Simulation summary

Formula & Symmetry & Case & Theory & Remark & Result & experiment \\
\hline
La$_2$TiN$_2$S$_2$ & I4/mmm & - & PBEsol & - & calculated minimum direct energy gap 0.261 eV & - \\
Hf$_3$Co$_2$V$_2$Si$_5$ & Pmm2 & - & r2SCAN & - & cell volume per atom 16.5 Å³ per atom & - \\
Mo$_4$AgGeC$_2$ & P$\bar{6}$m2 & - & HSE06 & - & incompressibility 207 GPa & - \\
Fe$_5$Sn$_2$Si & Cmmm & [010] axis strained uniaxially by +1.5% & r2SCAN & not the ground state; doubtful: it relaxed to a cell whose proportions differ from the given one's by over 8% & net spin moment 1.20 μB/atom & - \\
MgBeGe$_2$P$_4$ & I$\bar{4}$ & - & PBEsol & - & heat of formation -0.24 eV/atom & - \\
CuInSi2O6 & R3 & +1% biaxial strain in the (0001) plane & HSE06 & - & cell volume per atom 9.9 Å³ per atom & - \\
Sc$_3$AgZn$_2$ & P$\bar{3}$m1 & - & PET-OMat-S (machine-learned potential) & - & incompressibility 74 GPa & - \\
MnFe$_8$Pt$_3$ & Pmmm & - & HSE06 & not the ground state; doubtful: it relaxed to a cell whose proportions differ from the given one's by over 8% & heat of formation -0.35 eV/atom & - \\
C$_{14}$H$_{10}$Bi$_4$ & P$\bar{1}$ & - & r2SCAN+D3(BJ) & doubtful: the k-mesh, or the interpolation on it, may be too coarse & density ρ 4.504 g/cc; mean distance to the closest neighbouring atom 1.295 Å; unit-cell parameter a 6.426 Å; lattice constant b 7.881 Å; unit-cell edge length c 7.989 Å; average nearest-neighbor distance at the 2-coordinate Bi site 2.546 Å & - \\
MgAg$_2$ZrSe$_4$ & I$\bar{4}$ & (001)-plane biaxial strain: +2.4% & AM05 & - & electron band mass 0.69 m_e & - \\
Mg$_2$HfPO$_6$ & R3 & - & PBEsol & doubtful: the average over energy may be far from the value at the Fermi level itself, and can even change the other way & electronic DOS in a window of about ±0.2 eV centered on the Fermi energy 0.459 states/eV per atom & - \\
Cd$_8$Ge & I4/mmm & - & r2SCAN & - & electronic DOS in a window of about ±0.2 eV centered on the Fermi energy 0.273 states/eV per atom & - \\
Mn$_3$GeSn$_2$ & P6/mmm & ferromagnetic & LDA & - & net spin moment 1.06 μB/atom & - \\
Mg$_2$Mn$_2$S$_3$Se & Cm & [001] axis strained uniaxially by +1% & HSE06 & - & maximum local spin moment 4.474 Bohr magnetons; energy relative to the unstrained structure 0.474 meV atom⁻¹; applied uniaxial stress (σ > 0 for tension) 0.668 GPa & - \\
Cd2GeS4 & I-42m & - & MACE-MPA-0 (machine-learned potential) & - & Hill-averaged shear modulus G$_H$ 12.12 GPa; Hill-averaged Young's modulus 32.04 GPa; C$_{11}$ 43.02 GPa; C$_{12}$ 21.83 GPa; C$_{13}$ 26.29 GPa; C$_{33}$ 35.49 GPa & - \\
lithium metal & I4/mmm & - & PBEsol & - & Debye temperature Θ$_D$ from the average sound velocity 386.0 K & Li (Im-3m): Debye temperature = 344 K (low-temperature value) \\
CaLaY$_2$Te$_4$ & P2/m & [001] axis strained uniaxially by +0.8% & r2SCAN & - & cell volume per atom 31.2 Å³ per atom & - \\
Ru$_4$RhNi & P3m1 & at 2.5 GPa & PBEsol & - & electronic DOS in a window of about ±0.2 eV centered on the Fermi energy 1.010 states/eV per atom & - \\
In$_4$Al$_3$NSb$_6$ & R3m & - & PET-OMat-S (machine-learned potential) & - & Hill-averaged shear modulus G$_H$ 10.32 GPa; Hill-averaged Young's modulus 28.68 GPa; C$_{11}$ 53.29 GPa; C$_{12}$ 46.06 GPa; C$_{13}$ 25.92 GPa; C$_{33}$ 86.24 GPa & - \\
Ti5Co3 & P4/mmm & - & r2SCAN & - & heat of formation -0.32 eV/atom & - \\
FePSe & P21/c & +1.5% uniaxial strain along [001], other dimensions held & r2SCAN & - & energy relative to the unstrained structure 3.447 meV atom⁻¹; applied uniaxial stress (σ > 0 for tension) 5.183 GPa & - \\
Hf$_2$NbMn$_3$ & R$\bar{3}$m & - & optB86b-vdW & - & net spin moment 0.34 μB/atom & - \\
SrWF6 & C2/m & - & PET-MAD-S 1.6 (machine-learned potential) & doubtful: it relaxed to a cell whose proportions differ from the given one's by over 8% & heat of formation -3.13 eV/atom & - \\
18R-tin diselenide & R$\bar{3}$m & - & r2SCAN+D3(BJ) & - & cell volume per atom 26.3 Å³ per atom & SnSe2 (P-3m1): volume = 25.73 Å³/atom (diffraction) \\